| Crystal | Space group | System | experiment | Theory | Remark | Result |
|---|---|---|---|---|---|---|
| Li2TaNbN2Cl2 | P-6m2 | 3 + 3 superlattice | - | PBEsol | - | density of states within about 0.4 eV of the Fermi level 0.414 states/eV per atom |
| FeB | Cmcm, no. 63 | - | FeB (Pnma): ordered moment = 1.1 μB (for Fe, 4 K, magnetisation) | r2SCAN | - | density of states within about 0.4 eV of the Fermi level 0.496 states/eV per atom; spin polarisation near the Fermi level -47.17 %; largest spin moment on one atom 1.943 μB |
| bcc Cr | - | - | - | r2SCAN | - | density of states within about 0.4 eV of the Fermi level 0.659 states/eV per atom; Drude plasma energy (mean over directions) 7.210 eV; resistivity times mean free path, ρλ (mean over directions) 6.096 10⁻¹⁶ Ω m² |
| VTaO4 | I-4m2, no. 119 | - | - | PBEsol | - | density of states within about 0.4 eV of the Fermi level 0.469 states/eV per atom; spin polarisation near the Fermi level 90.00 %; largest spin moment on one atom 1.765 μB |
| Li2FeO2 | P-3m1, no. 164 | - | - | PBEsol | - | density of states within about 0.4 eV of the Fermi level 0.340 states/eV per atom; spin polarisation near the Fermi level -99.99 %; largest spin moment on one atom 3.532 μB |
| TiCrNi2Sb2 | R3m, no. 160 | - | - | PBEsol | - | density of states within about 0.4 eV of the Fermi level 0.638 states/eV per atom; spin polarisation near the Fermi level 64.72 %; largest spin moment on one atom 3.295 μB |
| PtPdTe4 | P2/m, no. 10 | - | - | PBE | - | density of states within about 0.4 eV of the Fermi level 0.438 states/eV per atom |
| Y2Fe2CuNi6Pt | P-6m2 | 1 + 1 superlattice | - | LDA (VWN) | - | density of states within about 0.4 eV of the Fermi level 1.004 states/eV per atom; spin polarisation near the Fermi level -37.44 %; largest spin moment on one atom 2.494 μB |
| SrCo2As2 | I4/mmm, no. 139 | - | - | TPSS | - | density of states within about 0.4 eV of the Fermi level 0.678 states/eV per atom; spin polarisation near the Fermi level 20.07 %; largest spin moment on one atom 0.544 μB |
| ZrSnSe2S2 | Cmm2, no. 35 | m/n superlattice, m = 2, n = 2 | - | SCAN | - | density of states within about 0.4 eV of the Fermi level 0.145 states/eV per atom |
| Mn2AsP | Pmc21 | 3 + 3 superlattice | - | PBEsol | - | density of states within about 0.4 eV of the Fermi level 0.698 states/eV per atom; spin polarisation near the Fermi level -33.31 %; largest spin moment on one atom 1.754 μB |
| rock-salt HfN | Fm-3m, no. 225 | - | - | LDA | - | density of states within about 0.4 eV of the Fermi level 0.287 states/eV per atom |
| MgCuO2 | P-6m2, no. 187 | - | - | r2SCAN | - | density of states within about 0.4 eV of the Fermi level 0.394 states/eV per atom |
| Cs2WBr3Cl3 | R3m, no. 160 | m/n superlattice, m = 1, n = 1 | - | PBEsol | doubtful | density of states within about 0.4 eV of the Fermi level 0.780 states/eV per atom |
| ZrNbN2 | P-6m2, no. 187 | - | - | PBEsol | - | density of states within about 0.4 eV of the Fermi level 0.386 states/eV per atom |
| antiperovskite ZnCCo3 | - | - | - | r2SCAN | - | density of states within about 0.4 eV of the Fermi level 0.758 states/eV per atom; spin polarisation near the Fermi level -59.96 %; largest spin moment on one atom 1.394 μB |
| KTlOSe | Pmm2, no. 25 | - | - | LAK | - | density of states within about 0.4 eV of the Fermi level 0.170 states/eV per atom |
| HfZrCN | P3m1, no. 156 | m/n superlattice, m = 3, n = 3 | - | WC | - | density of states within about 0.4 eV of the Fermi level 0.245 states/eV per atom |
| hcp Hf | P63/mmc | - | - | PBEsol | - | density of states within about 0.4 eV of the Fermi level 0.883 states/eV per atom; Drude plasma energy (mean over directions) 4.255 eV; Drude plasma energy (in the basal plane) 4.172 eV; Drude plasma energy (along c) 4.418 eV; resistivity times mean free path, ρλ (mean over directions) 13.59 10⁻¹⁶ Ω m²; resistivity times mean free path, ρλ (in the basal plane) 15.12 10⁻¹⁶ Ω m² |
| Ta2Nb2C2TeS | Pmm2, no. 25 | m/n superlattice, m = 1, n = 1 | - | rVV10 | - | density of states within about 0.4 eV of the Fermi level 0.427 states/eV per atom |
| face-centered cubic Pt | - | - | - | r2SCAN | - | density of states within about 0.4 eV of the Fermi level 1.473 states/eV per atom |
| HfTiTa2Nb2C6 | P3m1, no. 156 | m/n superlattice, m = 1, n = 1 | - | PBEsol | - | density of states within about 0.4 eV of the Fermi level 0.305 states/eV per atom |
| MnP-type PdGe | - | - | - | WC | - | density of states within about 0.4 eV of the Fermi level 0.280 states/eV per atom |
| CoNi3Si8 | C2/m, no. 12 | - | - | r2SCAN | - | density of states within about 0.4 eV of the Fermi level 0.154 states/eV per atom |
| PdAuSn4Bi4 | C2 | 1 + 1 superlattice | - | SCAN | - | density of states within about 0.4 eV of the Fermi level 0.454 states/eV per atom |
| HfSTe | P3m1, no. 156 | - | - | rev-vdW-DF2 | - | density of states within about 0.4 eV of the Fermi level 0.184 states/eV per atom |
| ZrTiN | Pmn21 | - | - | r2SCAN | - | density of states within about 0.4 eV of the Fermi level 0.481 states/eV per atom |
| Pd2CoNiSi4 | P2_1/m, no. 11 | m/n superlattice, m = 2, n = 2 | - | PBEsol | - | density of states within about 0.4 eV of the Fermi level 0.245 states/eV per atom |
| α-Ti | - | - | - | RPBE | - | density of states within about 0.4 eV of the Fermi level 1.287 states/eV per atom |
| ZrNbC2 | P4/mmm | - | - | LDA | - | density of states within about 0.4 eV of the Fermi level 0.303 states/eV per atom |
| TaNbAsP | Pmm2, no. 25 | m/n superlattice, m = 2, n = 2 | - | PBEsol | - | density of states within about 0.4 eV of the Fermi level 0.229 states/eV per atom |
| ZrWN2 | P-6m2, no. 187 | m/n superlattice, m = 4, n = 4 | - | PBEsol | - | density of states within about 0.4 eV of the Fermi level 0.415 states/eV per atom |